Within PET-OMAD-S (machine-learned potential), rock-salt SeY is found to have a mean atomic volume of 23.0 Å³ per atom. When SeY (Fm-3m) is measured, the volume is 23.76 Å³/atom (diffraction).
tetragonal RhSn2 [No. 140] (+2% biaxial strain in the (001) plane, other dimensions held) was studied in PBEsol, where its lowest optical-branch frequency at the BZ center (negative for an imaginary mode) equals 75.59 cm-1.
monoclinic Al4BiInSb4 [No. 8] was studied in r2SCAN, where its me* equals 0.07 m_e.
ScPtNiSn [F-43m] was studied in r2SCAN, where its E_form equals -0.75 eV/atom.
trigonal Al3Pd2Rh [No. 164] was studied in HSE06 (remark: doubtful: it includes the strain energy of another functional's geometry), where its E_form equals -1.09 eV/atom.
Within HSE06, tetragonal AlInS4Zn [No. 82] is found to have a calculated bandgap of 3.30 eV.
orthorhombic O5RbSr2Ta [No. 71] was studied in r2SCAN, where its me* equals 1.46 m_e.
Within SCAN, cubic CrRh3 [No. 221] (remark: doubtful: it includes the strain energy of another functional's geometry) is found to have an E_form of -0.20 eV/atom.
MgZn4Se2Te3 [R3m] (-1% uniaxial strain along [1-100]) was studied in r2SCAN (remark: without LO-TO splitting), where its highest phonon wavenumber at q = 0 (without LO–TO splitting) equals 305 cm-1.
Within PBEsol, AlC2Zr3 MAX phase is found to have a phonon contribution to the basal-plane electrical resistivity at 300 K of 19.27 μΩ cm, a c-axis electron-phonon resistivity at 300 K of 101.0 μΩ cm, an e-ph coupling constant of 0.312 and an electron mean free path (EMFP) at 300 K of 8.935 nm.
Within r2SCAN, TiNb3 [P4/mmm] is found to have an elastic stiffness constant C13 of 129.0 GPa, an elastic stiffness constant C33 of 222.4 GPa, an elastic stiffness constant C44 of 25.49 GPa, a ν_VRH of 0.403, a polycrystalline longitudinal elastic wave velocity vl of 5.152 km s⁻¹ and a transverse sound velocity vt of the polycrystalline aggregate of 2.081 km s⁻¹.
Within PBEsol, rhombohedral ordered NbGa0.5Al1.5 [No. 166] (at 3 GPa) is found to have a lowest optical-branch frequency at the BZ center (negative for an imaginary mode) of 95.23 cm-1.
Within MACE-MPA-0 (machine-learned potential), tetragonal ordered CdS0.75Se0.25 [No. 139] (-2% uniaxial strain along [100]) is found to have a mean atomic volume of 21.4 Å³ per atom.
Within PBEsol, monoclinic Ag2SSe2TeY2 [No. 8] is found to have a me* of 0.41 m_e.
trigonal BaBr6Cs2Mn [No. 164] (on the lattice of Cs2SrMnBr6) was studied in HSE06, where its avg. NN distance rNN equals 2.953 Å and its average Ba-site bond length (6 nearest neighbors) equals 3.121 Å.
Within optB88-vdW, orthorhombic PtTe2 [No. 58] is found to have a lowest optical-branch frequency at the BZ center (negative for an imaginary mode) of 35.76 cm-1.
tetragonal BPtRh2Y [No. 123] was studied in r2SCAN-L, where its mean atomic volume equals 15.2 Å³ per atom.
tetragonal CdK2S4Sn [No. 82] was studied in r2SCAN+D3(BJ)-ATM, where its lowest optical-branch frequency at the BZ center (negative for an imaginary mode) equals 57.26 cm-1, its ε∞ (isotropic average) equals 4.247, its mean long-wavelength refractive index equals 2.061 and its birefringence Δn (ne − no) equals -0.102.
Ti2CuPdAl2 [C2/m] (on the lattice of Zr2CuPdAl2) was studied in PBEsol, where its lowest optical-branch frequency at the BZ center (negative for an imaginary mode) equals 68.20 cm-1.
orthorhombic Ag2Si2Y [No. 69] was studied in BEEF-vdW, where its mean atomic volume equals 18.8 Å³ per atom.
trigonal Ga3Hg3I3SeTe2 [No. 157] was studied in PBEsol+D4 (remark: doubtful), where its static dielectric constant κ equals 14.6.
Within PBEsol, tetragonal BeTe4Zn3 [No. 115] (+1.2% biaxial strain in the (100) plane) (remark: without LO-TO splitting) is found to have a highest phonon wavenumber at q = 0 (without LO–TO splitting) of 453 cm-1.
Be2Zn3Se4Te [R3m] (-1% biaxial strain in the (11-20) plane) was studied in r2SCAN+D4, where its mean atomic volume equals 21.1 Å³ per atom.
Within PET-MAD-S 1.6+D3(BJ) (machine-learned potential), trigonal BFSe [No. 156] (remark: without LO-TO splitting) is found to have a highest phonon wavenumber at q = 0 (without LO–TO splitting) of 1175 cm-1.
rhombohedral Ag2CaGe [No. 166] was studied in HSE06, where its E_form equals -0.19 eV/atom.
Within SevenNet-0 (machine-learned potential), hexagonal InNi2Zn [No. 194] is found to have an E_form of -0.19 eV/atom.
orthorhombic AlKSeTe [No. 24] (on the lattice of AgAlSeTe) was studied in r2SCAN (remark: without LO-TO splitting), where its highest phonon wavenumber at q = 0 (without LO–TO splitting) equals 408 cm-1.
Within PET-MAD-S 1.6 (machine-learned potential), monoclinic Ag2In2Se3Te3Zr2 [No. 6] is found to have a compression modulus of 31 GPa.
cubic Ag7Ir [No. 225] was studied in LDA, where its mean atomic volume equals 15.6 Å³ per atom.
Within SCAN, trigonal HfSSe [No. 164] (remark: doubtful: it includes the strain energy of another functional's geometry) is found to have an E_form of -1.65 eV/atom.
Within HSE06, MgAu2ZnSn [P3m1] (remark: doubtful) is found to have an average DOS within approximately ±0.2 eV of the Fermi level of 0.191 states/eV per atom.
Within LDA, rhombohedral AgF6Mn [No. 148] (remark: doubtful: it includes the strain energy of another functional's geometry) is found to have an E_form of -2.01 eV/atom.